Benchmark for Rb2SiS3 (C2/m)

Volume: calculated: the RPA on the volume (on PBEsol's orbitals) 29.17 Å³/atom; r²SCAN 30.03 Å³/atom; r2SCAN+rVV10 29.02 Å³/atom; HSE 30.76 Å³/atom; GGA-PBE 31.32 Å³/atom | experiment: 29.48 Å³/atom (296 K, diffraction)